How well do first-principles methods describe Tl4HgBr6 (P4/mnc)?

Volume: calculated: r2SCAN+rVV10 30.99 Å³/atom | measured: 32.29 Å³/atom (diffraction)